{"compound": "K2TlTaSe4", "space_group": "I-42m", "system": "-2.4% biaxial strain in the (001) plane", "method": "TASK", "calculated smallest direct gap [eV]": 2.994}
{"compound": "TiHf₂NbC₂", "space_group": "Pm, No. 6", "method": "r²SCAN", "cell volume per atom [Å^3/atom]": 15}
{"compound": "Zr2Ti2PbGa", "space_group": "I4mm", "method": "PBEsol+DMFT", "maximum long-time d-shell magnetic moment in the paramagnetic phase [μ_B]": 0.475, "max. instantaneous d moment [μ_B]": 1.698, "QP mass enhancement": 1.306}
{"compound": "Sc₂CoIn", "space_group": "Cmmm, No. 65", "method": "PBEsol", "crystallographic density Dx [g cm⁻³]": 6.006, "nearest-neighbor distance averaged over all atoms [angstrom]": 2.784}
{"compound": "In₂Al₅As₇", "space_group": "I4̄m2, No. 119", "method": "PBEsol", "bulk modulus B [GPa]": 67}
{"compound": "D03 Fe₃Ge", "method": "r²SCAN", "density of electronic states g(E) within roughly 0.2 eV on either side of the Fermi level [states/eV per atom]": 0.785, "Fermi velocity averaged over the Fermi surface [10⁵ m/s]": 3.581, "spin polarization around the Fermi energy [%]": -51.27, "maximum local spin moment [μ_B]": 2.705, "measured": "Fe3Ge (Pm-3m): ordered moment = 2.2 μB (for Fe, magnetization and Mossbauer spectroscopy)"}
{"compound": "TaVPd10", "space_group": "C2/m", "method": "LDA", "net spin moment [μ_B/atom]": 0.1}
{"compound": "AlB2-type VB₂", "space_group": "P6/mmm, No. 191", "system": "+3% [0001] uniaxial strain", "method": "LDA", "calculated band-gap energy [eV]": 0.0, "measured": "unstrained VB2 (P6/mmm): band gap = 0 eV (a metal, no gap)"}
{"compound": "Ti₄O₂PSe", "space_group": "P6̄m2, No. 187", "method": "PBEsol", "single-crystal elastic constant C33 [GPa]": 296.7, "single-crystal elastic constant C44 [GPa]": 108.9, "Hill-averaged Poisson ratio": 0.298, "longitudinal wave speed cL in a polycrystal [km/s]": 7.157, "aggregate shear-wave velocity VS [km/s]": 3.839, "elastic Debye temperature θD [K]": 551.0}
{"compound": "AuGaSSe", "space_group": "P6₃mc, No. 186", "method": "LDA", "cell volume per atom [Å^3/atom]": 21}
{"compound": "NaCl-type MgTe", "system": "(111) plane strained biaxially by +4.5%, remaining dimensions unchanged", "method": "r²SCAN", "strain energy per atom [meV atom⁻¹]": 37.04, "mean in-plane stress (negative in compression) [GPa]": 4.565}
{"compound": "Mg3ZnS3Te", "space_group": "Pm", "method": "rMS-RPBEl", "remark": "doubtful: the cell isn't fully relaxed", "harmonic mean of the directional hole effective masses [m₀]": 0.407}
{"compound": "TiMoSi4C6", "space_group": "Pmm2", "method": "HSE06", "cell volume per atom [Å^3/atom]": 11}
{"compound": "Mg₂Zn₃STe₄", "space_group": "R3m, No. 160", "method": "HSE06", "conduction-band effective mass [m₀]": 0.22}
{"compound": "Ba₃Zr₂SnO₉", "space_group": "P3̄m1, No. 164", "method": "HISS+SOC", "calculated band-gap energy [eV]": 6.3}
{"compound": "BaV₂PdO₈", "space_group": "P3̄, No. 147", "system": "(112̄0)-plane biaxial strain: +2%", "method": "PBEsol", "calculated smallest direct gap [eV]": 1.872}
{"compound": "SnSTe", "space_group": "P3m1, No. 156", "method": "HSE12s", "calculated band-gap energy [eV]": 0.0}
{"compound": "Sr4MgTe5", "space_group": "R-3m", "method": "HSE06", "remark": "doubtful: it includes the strain energy of another functional's geometry", "formation energy [eV per atom]": -1.7}
{"compound": "InAl₄P₃N₂", "space_group": "R3m, No. 160", "method": "PET-OMAD-S (machine-learned potential)", "single-crystal elastic constant C44 [GPa]": 38.60, "Hill-averaged Poisson ratio": 0.315, "empirically estimated Vickers hardness [GPa]": 6.253, "longitudinal wave speed cL in a polycrystal [km/s]": 6.750, "aggregate shear-wave velocity VS [km/s]": 3.507, "elastic Debye temperature θD [K]": 454.9}
{"compound": "Ba₃GeO₅", "space_group": "P4̄3m, No. 215", "method": "TM", "conduction-band effective mass [m₀]": 0.41}
{"compound": "TaRuCoMg", "space_group": "F-43m", "method": "PBEsol+DMFT", "calculated band-gap energy [eV]": 0.0}
{"compound": "NaCu₂VSe₄", "space_group": "P4̄2m, No. 111", "method": "TM", "calculated band-gap energy [eV]": 0.8}
{"compound": "CaTe", "space_group": "P63/mmc", "system": "+1% uniaxial strain along [1-100]", "method": "vdW-DF3-opt1", "cell volume per atom [Å^3/atom]": 32, "measured": "unstrained CaTe (Fm-3m): volume = 31.93 Å³/atom (diffraction)"}
{"compound": "Cd₂STe", "space_group": "Pmn2₁, No. 31", "method": "HSE06", "cell volume per atom [Å^3/atom]": 30}